{"compound": "CdSSeZn", "space_group": "Pm, monoclinic", "method": "DFT-r2SCAN", "lattice parameter a [Å]": 7.101, "lattice parameter b [Å]": 4.053, "unit-cell parameter c [Å]": 7.110, "mass density [g/cm^3]": 5.003, "average nearest-neighbor distance ⟨dNN⟩ [Å]": 2.431, "lattice angle β of the conventional cell [deg]": 110.4}
{"compound": "GaIn3Se2Te2", "space_group": "C2, monoclinic", "system": "under biaxial strain of +0.75% in the (010) plane", "method": "DFT-PBEsol", "lattice parameter a [Å]": 10.61, "lattice parameter b [Å]": 8.122, "unit-cell parameter c [Å]": 6.720, "mass density [g/cm^3]": 6.123, "average nearest-neighbor distance ⟨dNN⟩ [Å]": 2.735, "shortest Ga nearest-neighbour distance [Å]": 2.450}
{"compound": "CaCu4Ge4La", "space_group": "C2/m, monoclinic", "method": "DFT-PBE", "lattice parameter a [Å]": 11.10, "lattice parameter b [Å]": 4.204, "unit-cell parameter c [Å]": 8.383, "mass density [g/cm^3]": 6.626, "average nearest-neighbor distance ⟨dNN⟩ [Å]": 2.611, "lattice angle β of the conventional cell [deg]": 112.0}
{"compound": "B3Al2Sb5", "space_group": "I-4m2", "method": "DFT-PBE", "lattice parameter a [Å]": 3.966, "unit-cell parameter c [Å]": 29.01, "mass density [g/cm^3]": 5.060, "average nearest-neighbor distance ⟨dNN⟩ [Å]": 2.409, "shortest Al nearest-neighbour distance [Å]": 2.623, "largest Al–ligand distance in the first coordination shell [Å]": 2.624}
{"compound": "HfS8Ti2Zr", "space_group": "P3m1, trigonal", "system": "under biaxial strain of +1.5% in the (0001) plane", "method": "PBE+D3(BJ)", "lattice parameter a [Å]": 3.556, "unit-cell parameter c [Å]": 22.32, "mass density [g/cm^3]": 4.226, "average nearest-neighbor distance ⟨dNN⟩ [Å]": 2.495, "shortest S nearest-neighbour distance [Å]": 2.455, "largest S–ligand distance in the first coordination shell [Å]": 2.539}
{"compound": "MoSe4Ta", "space_group": "P-6m2, hexagonal", "system": "ε_[1-100] = +1.2%, uniaxial", "method": "PBE+D3(BJ)", "lattice parameter a [Å]": 3.380, "unit-cell parameter c [Å]": 12.64, "mass density [g/cm^3]": 7.931, "average nearest-neighbor distance ⟨dNN⟩ [Å]": 2.560, "shortest Se nearest-neighbour distance [Å]": 2.541, "largest Se–ligand distance in the first coordination shell [Å]": 2.589}
{"compound": "BaAg2Pb", "space_group": "R-3m", "system": "-1% uniaxial strain along [0001]", "method": "DFT-PBEsol", "lattice parameter a [Å]": 4.924, "unit-cell parameter c [Å]": 16.34, "mass density [g/cm^3]": 8.136, "average nearest-neighbor distance ⟨dNN⟩ [Å]": 3.008, "shortest Ba nearest-neighbour distance [Å]": 3.317, "largest Ba–ligand distance in the first coordination shell [Å]": 3.936}
{"compound": "CdCoTb4", "space_group": "F-43m, cubic", "method": "DFT-PBE", "lattice parameter a [Å]": 13.48}
{"compound": "Fe3SO6", "space_group": "R3", "system": "at 15 GPa", "method": "DFT-r2SCAN", "lattice parameter a [Å]": 5.069, "unit-cell parameter c [Å]": 13.51, "mass density [g/cm^3]": 4.899, "average nearest-neighbor distance ⟨dNN⟩ [Å]": 1.764, "shortest Fe nearest-neighbour distance [Å]": 1.817, "largest Fe–ligand distance in the first coordination shell [Å]": 2.051}
{"compound": "Al2SeS", "space_group": "P3m1", "system": "+1.5% biaxial strain in the (0001) plane", "method": "r²SCAN+D3(BJ)", "lattice parameter a [Å]": 3.702, "unit-cell parameter c [Å]": 32.01, "mass density [g/cm^3]": 2.885, "average nearest-neighbor distance ⟨dNN⟩ [Å]": 2.389, "shortest Al nearest-neighbour distance [Å]": 2.347, "largest Al–ligand distance in the first coordination shell [Å]": 2.575}
{"compound": "ZnMn2O4", "space_group": "Imma", "system": "-1% biaxial strain in the (001) plane", "expt.": "unstrained ZnMn2O4 (hetaerolite, I41/amd): density 5.2 g/cm³", "method": "DFT-PBE", "lattice parameter a [Å]": 5.807, "lattice parameter b [Å]": 5.913, "unit-cell parameter c [Å]": 8.814, "mass density [g/cm^3]": 5.251, "average nearest-neighbor distance ⟨dNN⟩ [Å]": 1.956, "shortest O nearest-neighbour distance [Å]": 1.919}
{"compound": "BaCoOSe", "space_group": "Cmcm, orthorhombic", "method": "DFT-PBE", "lattice parameter a [Å]": 4.128, "lattice parameter b [Å]": 12.98, "unit-cell parameter c [Å]": 6.215, "mass density [g/cm^3]": 5.809, "average nearest-neighbor distance ⟨dNN⟩ [Å]": 2.307}
{"compound": "HfS2Se2Sn", "space_group": "P2/m, monoclinic", "system": "under biaxial strain of +1% in the (100) plane", "method": "PBE+D3(BJ)", "lattice parameter a [Å]": 5.876, "lattice parameter b [Å]": 3.731, "unit-cell parameter c [Å]": 6.621, "mass density [g/cm^3]": 5.950, "average nearest-neighbor distance ⟨dNN⟩ [Å]": 2.620, "shortest Hf nearest-neighbour distance [Å]": 2.553}
{"compound": "ZrTiSi2", "space_group": "Pmmn", "method": "DFT-PBE", "lattice parameter a [Å]": 3.698, "lattice parameter b [Å]": 7.516, "unit-cell parameter c [Å]": 4.808, "mass density [g/cm^3]": 4.853, "average nearest-neighbor distance ⟨dNN⟩ [Å]": 2.626}
{"compound": "BePb2SrTi", "space_group": "P4/nmm, tetragonal", "system": "under biaxial strain of +0.75% in the (001) plane", "method": "DFT-PBE", "remark": "doubtful", "lattice parameter a [Å]": 4.651, "unit-cell parameter c [Å]": 11.65, "shortest Pb nearest-neighbour distance [Å]": 2.555, "largest Pb–ligand distance in the first coordination shell [Å]": 2.747, "perpendicular strain ε⊥ along the (001) normal [%]": 0.380}
{"compound": "GeInO7ScSi", "space_group": "P1, triclinic", "system": "under biaxial strain of +2.4% in the (001) plane", "method": "DFT-PBEsol", "lattice parameter a [Å]": 4.945, "lattice parameter b [Å]": 5.567, "unit-cell parameter c [Å]": 5.346, "mass density [g/cm^3]": 4.500, "average nearest-neighbor distance ⟨dNN⟩ [Å]": 1.766, "shortest In nearest-neighbour distance [Å]": 2.067}
{"compound": "TiNb2N3", "space_group": "C2/m", "system": "-3.6% biaxial strain in the (001) plane", "method": "DFT-PBE", "lattice parameter a [Å]": 5.152, "lattice parameter b [Å]": 8.909, "unit-cell parameter c [Å]": 5.515, "mass density [g/cm^3]": 7.608, "average nearest-neighbor distance ⟨dNN⟩ [Å]": 2.120, "shortest Ti nearest-neighbour distance [Å]": 2.083}
{"compound": "CsGaO6Re2", "space_group": "P4/mmm, tetragonal", "method": "DFT-PBEsol", "lattice parameter a [Å]": 5.928, "unit-cell parameter c [Å]": 3.792, "mass density [g/cm^3]": 8.361, "average nearest-neighbor distance ⟨dNN⟩ [Å]": 1.989, "shortest Ga nearest-neighbour distance [Å]": 1.869, "largest Ga–ligand distance in the first coordination shell [Å]": 1.869}
{"compound": "AsMoP", "space_group": "Cmc2_1, orthorhombic", "method": "DFT-r2SCAN", "lattice parameter a [Å]": 3.202, "lattice parameter b [Å]": 11.51, "unit-cell parameter c [Å]": 5.155, "mass density [g/cm^3]": 7.053, "average nearest-neighbor distance ⟨dNN⟩ [Å]": 2.354, "shortest P nearest-neighbour distance [Å]": 2.291}
{"compound": "Pb4S3Se", "space_group": "Pm-3m, cubic", "method": "DFT-PBEsol", "lattice parameter a [Å]": 5.948, "mass density [g/cm^3]": 7.921, "average nearest-neighbor distance ⟨dNN⟩ [Å]": 2.974}
{"compound": "MgO4TlV", "space_group": "Pnma, orthorhombic", "method": "PBE+U", "lattice parameter a [Å]": 9.638, "lattice parameter b [Å]": 7.420, "unit-cell parameter c [Å]": 5.762}
{"compound": "MoO6Ta3", "space_group": "R3, rhombohedral", "system": "ε_[0001] = +1%, uniaxial", "method": "DFT-PBEsol", "lattice parameter a [Å]": 4.808, "unit-cell parameter c [Å]": 16.74, "mass density [g/cm^3]": 10.93, "average nearest-neighbor distance ⟨dNN⟩ [Å]": 2.093, "shortest Mo nearest-neighbour distance [Å]": 2.118, "largest Mo–ligand distance in the first coordination shell [Å]": 2.149}
{"compound": "ErNi2Si2", "space_group": "I4/mmm, tetragonal", "expt.": "a = 3.943, c = 9.543 Å (295 K, diffraction)", "method": "DFT-PBEsol", "lattice parameter a [Å]": 3.900, "unit-cell parameter c [Å]": 9.525, "mass density [g/cm^3]": 7.814, "average nearest-neighbor distance ⟨dNN⟩ [Å]": 2.423, "shortest Ni nearest-neighbour distance [Å]": 2.276, "largest Ni–ligand distance in the first coordination shell [Å]": 2.276}
{"compound": "39R-CSi", "expt.": "a = 3.08, c = 83.1 Å (33R); CSi (4-layer polytype, P63mc): density 3.2 g/cm³ (ceramic, sintered, mixed 4H/6H, powder with 1.69 wt% O)", "method": "DFT-PBEsol", "lattice parameter a [Å]": 3.081, "unit-cell parameter c [Å]": 98.23, "mass density [g/cm^3]": 3.216, "average nearest-neighbor distance ⟨dNN⟩ [Å]": 1.886, "minimum pair distance r_min around Si sites [Å]": 1.885}